{"compound": "RuNiCuAl2", "space_group": "I4mm", "method": "MACE-MPA-0 (machine-learned potential)", "volume [Å³ per atom]": 13.0}
{"compound": "MgN2Si", "space_group": "P3m1, trigonal", "method": "SevenNet-l3i5 (machine-learned potential)", "volume [Å³ per atom]": 11.2}
{"compound": "Co4Fe5Pt", "space_group": "P4/mmm, tetragonal", "method": "DFT (PBE)", "volume [Å³ per atom]": 12.0}
{"compound": "MgAgAs-type GePtTi", "method": "DFT (PBE)", "volume [Å³ per atom]": 17.9}
{"compound": "AsNbPTa", "space_group": "Pmm2, orthorhombic", "system": "-0.75% equibiaxial strain in (001)", "method": "MACE-MPA-0 (machine-learned potential)", "volume [Å³ per atom]": 16.4}
{"compound": "PtSe", "space_group": "P4_2/m, tetragonal", "method": "PET-MAD-S 1.6 (machine-learned potential)", "volume [Å³ per atom]": 19.9}
{"compound": "GdIr3", "space_group": "R-3m, rhombohedral", "method": "SCAN", "volume [Å³ per atom]": 17.0}
{"compound": "GaAlN2", "space_group": "P3m1", "system": "-0.5% biaxial strain in the (0001) plane", "method": "PET-OMat-S (machine-learned potential)", "volume [Å³ per atom]": 11.1}
{"compound": "chalcopyrite CuGaSe2", "system": "+0.75% equibiaxial strain in (001)", "method": "DFT-LDA", "volume [Å³ per atom]": 21.1, "experiment": "unstrained CuGaSe2 (I-42d): volume = 21.76 Å³/atom (293 K, diffraction)"}
{"compound": "ScInO2Se", "space_group": "P2/m", "method": "AM05", "volume [Å³ per atom]": 16.9}
{"compound": "rock-salt BrRb", "system": "-1% strain applied along the [001] axis", "method": "PET-OMAD-S (machine-learned potential)", "volume [Å³ per atom]": 39.8, "experiment": "unstrained BrRb (Fm-3m): volume = 40.65 Å³/atom (diffraction)"}
{"compound": "AlAsInSb", "space_group": "Pmm2, orthorhombic", "method": "PET-OMat-S (machine-learned potential)", "volume [Å³ per atom]": 29.6}
{"compound": "Co4TaW", "space_group": "F-43m, cubic", "system": "↑↓↑↓ spin stacking of (001) planes", "method": "DFT (PBE)", "volume [Å³ per atom]": 12.4}
{"compound": "Fe3Co5", "space_group": "Amm2", "method": "DFT (PBEsol)", "volume [Å³ per atom]": 10.7}
{"compound": "MoB2", "space_group": "P63/mmc", "system": "at 8 GPa", "method": "DFT (PBE)", "volume [Å³ per atom]": 9.0, "experiment": "MoB2 (P6/mmm) at ambient pressure: volume = 8.27 Å³/atom (diffraction)"}
{"compound": "MoNbSe8W2", "space_group": "Pmm2, orthorhombic", "system": "-2.4% strain applied along the [001] axis", "method": "PBE+D3(BJ)", "volume [Å³ per atom]": 19.7}
{"compound": "Cd3Hg2S2Te3", "space_group": "Cm, monoclinic", "system": "-3% equibiaxial strain in (001)", "method": "PET-OMat-S (machine-learned potential)", "volume [Å³ per atom]": 31.5}
{"compound": "Ge5Si9", "space_group": "R3m, rhombohedral", "system": "-1.5% strain applied along the [0001] axis", "method": "Tersoff (force field)", "volume [Å³ per atom]": 20.7}
{"compound": "PtS2", "space_group": "P-3m1, trigonal", "method": "MACE-MPA-0+D3(BJ) (machine-learned potential)", "remark": "doubtful: it relaxed to a cell whose proportions differ from the given one's by over 8%", "volume [Å³ per atom]": 18.3, "experiment": "volume = 18.26 Å³/atom (diffraction)"}
{"compound": "TaVSe5", "space_group": "I4mm", "system": "at 1 GPa", "method": "rev-vdW-DF2", "volume [Å³ per atom]": 36.2}
{"compound": "beta-quartz O2Si", "system": "pressure: 4 GPa", "method": "DFT (PBEsol)", "volume [Å³ per atom]": 13.4, "experiment": "O2Si (P6222) at ambient pressure: volume = 13.23 Å³/atom (diffraction)"}
{"compound": "MoSSe", "space_group": "P63mc", "method": "PET-OMat-S+D3(BJ) (machine-learned potential)", "volume [Å³ per atom]": 18.5}
{"compound": "ordered Hf0.25Zr0.75Se2", "space_group": "P-4m2, tetragonal", "method": "MACE-MPA-0 (machine-learned potential)", "volume [Å³ per atom]": 24.3}
{"compound": "SrAg2Hg", "space_group": "Cmcm", "system": "+3.6% uniaxial strain along [001]", "method": "CHGNet 0.3.0 (machine-learned potential)", "volume [Å³ per atom]": 25.3}